Calculated properties

1. rock-salt GeSe in Fm-3m: DFT-HSE06 computed least direct gap 0.15 eV; vs measured: GeSe (Pnma): smallest direct gap 1.15 eV (single crystal, room-temperature absorption)
2. intermetallic EuPt3Cu2 in No. 191: DFT-r2SCAN volume 17.1 Å³/atom